[r2SCAN0] alpha-Si3N4 (No. 159), +2% equibiaxial strain in (0001): calculated direct gap Eg,dir = 6.919 eV; vs lab value: unstrained Si3N4 (P31c): optical gap 5.6 eV (powder, diffuse reflectance edge)
[r²SCAN] Pt3Au (No. 221): mean atomic volume = 16.0 Å^3/atom